First-principles data

P-AuBr was studied in PBE+D3(BJ), where its length of lattice vector a equals 4.206 Å, its lattice constant c equals 12.34 Å, its D_calc equals 8.423 g/cc, its mean nearest-neighbor separation equals 2.485 Å, its minimum first-shell coordination distance d_min of Br equals 2.485 Å and its longest Br–X distance (X = first-shell neighbor) equals 2.485 Å. As measured, AuBr (P42/ncm) has a = 4.296, c = 12.146 Å (diffraction). As measured, AuBr (tetragonal) has a density of 8.2 g/cm³ (298 K).
Within PBE, O6Sr2VZr (P4/mmm) is found to have a length of lattice vector a of 5.670 Å, a lattice constant c of 4.056 Å, a D_calc of 5.265 g/cc, a mean nearest-neighbor separation of 2.138 Å, a minimum first-shell coordination distance d_min of Sr of 2.835 Å and a longest Sr–X distance (X = first-shell neighbor) of 2.853 Å.
Within PBE, CdO3Zn2 (P3m1) (+2% biaxial strain in the (0001) plane) is found to have a length of lattice vector a of 3.440 Å, a lattice constant c of 16.39 Å, a D_calc of 5.756 g/cc, a mean nearest-neighbor separation of 2.030 Å, a minimum first-shell coordination distance d_min of Cd of 2.171 Å and a longest Cd–X distance (X = first-shell neighbor) of 2.242 Å.
A 2D sheet of InS was studied in PBEsol, where its length of lattice vector a equals 3.842 Å, its mean nearest-neighbor separation equals 2.517 Å, its out-of-plane distance between the outermost atoms equals 5.157 Å, its minimum first-shell coordination distance d_min of In equals 2.517 Å and its longest In–X distance (X = first-shell neighbor) equals 2.778 Å.
Within PBEsol, matlockite ClFPb is found to have a length of lattice vector a of 4.068 Å, a lattice constant c of 7.193 Å, a D_calc of 7.299 g/cc, a mean nearest-neighbor separation of 2.702 Å, a minimum first-shell coordination distance d_min of Pb of 2.523 Å and a longest Pb–X distance (X = first-shell neighbor) of 2.523 Å. In the lab, ClFPb (P4/nmm) shows a = 4.106, c = 7.23 Å (matlockite) and a density of 7.12 g/cm³ (matlockite, specific gravity).
Within PBE, PdPtSi (P-62m) (-1% biaxial strain in the (0001) plane) is found to have a length of lattice vector a of 6.396 Å, a lattice constant c of 3.718 Å, a D_calc of 12.46 g/cc, a mean nearest-neighbor separation of 2.442 Å, a minimum first-shell coordination distance d_min of Pd of 2.526 Å and a longest Pd–X distance (X = first-shell neighbor) of 2.904 Å.
Within PBE, AsFeMn (P-62m) is found to have a length of lattice vector a of 6.371 Å, a lattice constant c of 3.338 Å, a D_calc of 7.883 g/cc, a mean nearest-neighbor separation of 2.427 Å, a minimum first-shell coordination distance d_min of Fe of 2.353 Å and a longest Fe–X distance (X = first-shell neighbor) of 2.391 Å. In the lab, it shows a = 6.263, c = 3.544 Å (diffraction).
GeNi2 (P63/mmc) was studied in r2SCAN, where its length of lattice vector a equals 3.981 Å, its lattice constant c equals 5.031 Å, its D_calc equals 9.138 g/cc and its mean nearest-neighbor separation equals 2.371 Å. As measured, it has a = 3.96 Å (NiAs type).
Within PBE, CuAu-type In0.5Ga0.5As (+3% uniaxial strain along [110]) is found to have a length of lattice vector a of 4.260 Å, a lattice constant c of 5.938 Å, a D_calc of 5.157 g/cc, a mean nearest-neighbor separation of 2.567 Å, a minimum first-shell coordination distance d_min of In of 2.658 Å and a longest In–X distance (X = first-shell neighbor) of 2.658 Å.
PdAg5Sn2 (Pmm2) was studied in PBE, where its length of lattice vector a equals 4.783 Å, its b-axis lattice constant equals 5.970 Å, its lattice constant c equals 5.269 Å, its D_calc equals 9.748 g/cc, its mean nearest-neighbor separation equals 2.904 Å and its minimum first-shell coordination distance d_min of Pd equals 2.850 Å.
Within PBEsol, CdZn3S3Se (Pm) is found to have a length of lattice vector a of 6.437 Å, a b-axis lattice constant of 3.903 Å, a lattice constant c of 6.791 Å, a D_calc of 4.708 g/cc, a mean nearest-neighbor separation of 2.356 Å and a conventional unit cell angle β of 90.04 °.
Within r2SCAN, C4TaZr5 (P3m1) is found to have a length of lattice vector a of 3.300 Å, a lattice constant c of 16.36 Å, a D_calc of 7.372 g/cc, a mean nearest-neighbor separation of 2.250 Å, a minimum first-shell coordination distance d_min of Zr of 2.237 Å and a longest Zr–X distance (X = first-shell neighbor) of 2.410 Å.
Within PBE, BaO6SrZr2 (P4/mmm) (at 3 GPa) is found to have a length of lattice vector a of 4.175 Å, a lattice constant c of 8.349 Å, a D_calc of 5.745 g/cc, a mean nearest-neighbor separation of 2.251 Å and an average nearest-neighbor distance at the 6-coordinate Zr site of 2.087 Å.
Ge2NbSi2W (Cm) (-2% biaxial strain in the (001) plane) was studied in PBEsol, where its length of lattice vector a equals 8.612 Å, its b-axis lattice constant equals 3.216 Å, its lattice constant c equals 6.643 Å, its D_calc equals 9.276 g/cc, its mean nearest-neighbor separation equals 2.633 Å and its minimum first-shell coordination distance d_min of Nb equals 2.654 Å.
Within PBEsol, Fe3Co3PtNi5 (Pm) (-2.4% uniaxial strain along [001]) is found to have a length of lattice vector a of 4.990 Å, a b-axis lattice constant of 3.564 Å, a lattice constant c of 7.702 Å, a D_calc of 10.53 g/cc, a mean nearest-neighbor separation of 2.409 Å and a minimum first-shell coordination distance d_min of Co of 2.384 Å.
gamma-AlTi was studied in PBEsol, where its length of lattice vector a equals 2.796 Å, its lattice constant c equals 4.029 Å, its D_calc equals 3.945 g/cc and its mean nearest-neighbor separation equals 2.796 Å. In the lab, AlTi (tetragonal P4/mmm) shows a = 2.831, c = 4.067 Å (phase in multiphase Ta-doped Ti-Al alloy, XRD Rietveld refinement). In the lab, AlTi (γ, P4/mmm) shows a density of 3.83 g/cm³.
Within PBE, Ag3Co (P-6m2) (+2% biaxial strain in the (0001) plane) is found to have a length of lattice vector a of 2.881 Å, a lattice constant c of 9.218 Å, a D_calc of 9.585 g/cc, a mean nearest-neighbor separation of 2.771 Å, a minimum first-shell coordination distance d_min of Ag of 2.735 Å and a longest Ag–X distance (X = first-shell neighbor) of 2.952 Å.
Within PBEsol, Ge2O6Sn (C222) is found to have a length of lattice vector a of 5.513 Å, a b-axis lattice constant of 9.810 Å, a lattice constant c of 6.154 Å, a D_calc of 3.592 g/cc and a mean nearest-neighbor separation of 1.774 Å.
Mn3Se2 (P4mm) was studied in PBEsol, where its length of lattice vector a equals 3.603 Å, its lattice constant c equals 5.804 Å, its D_calc equals 7.112 g/cc, its mean nearest-neighbor separation equals 2.399 Å, its minimum first-shell coordination distance d_min of Mn equals 2.374 Å and its longest Mn–X distance (X = first-shell neighbor) equals 2.571 Å.
Within PBE, Sr3Hf2SnO9 (P4/mmm) is found to have a length of lattice vector a of 4.137 Å, a lattice constant c of 12.35 Å, a D_calc of 6.936 g/cc, a mean nearest-neighbor separation of 2.229 Å, a minimum first-shell coordination distance d_min of O of 2.045 Å and a longest O–X distance (X = first-shell neighbor) of 2.068 Å.
Within r2SCAN, Ga2InP3 (P3m1) (-2.25% biaxial strain in the (0001) plane) is found to have a length of lattice vector a of 3.868 Å, a lattice constant c of 9.845 Å, a D_calc of 4.519 g/cc, a mean nearest-neighbor separation of 2.372 Å, a minimum first-shell coordination distance d_min of In of 2.463 Å and a longest In–X distance (X = first-shell neighbor) of 2.541 Å.
Ge4SSe2Te (Pm) (+0.75% biaxial strain in the (001) plane) was studied in rVV10, where its length of lattice vector a equals 4.606 Å, its b-axis lattice constant equals 4.006 Å, its lattice constant c equals 11.30 Å, its D_calc equals 4.844 g/cc, its mean nearest-neighbor separation equals 2.586 Å and its minimum first-shell coordination distance d_min of Te equals 2.781 Å.
CaCuMgS3 (P-6) (+3% uniaxial strain along [0001]) was studied in PBE, where its length of lattice vector a equals 6.298 Å, its lattice constant c equals 3.749 Å, its D_calc equals 2.890 g/cc, its mean nearest-neighbor separation equals 2.407 Å, its minimum first-shell coordination distance d_min of Cu equals 2.224 Å and its longest Cu–X distance (X = first-shell neighbor) equals 2.224 Å.
Mn3Rh4Si3 (Cmc21) was studied in PBE, where its length of lattice vector a equals 8.183 Å, its b-axis lattice constant equals 14.14 Å and its lattice constant c equals 4.819 Å.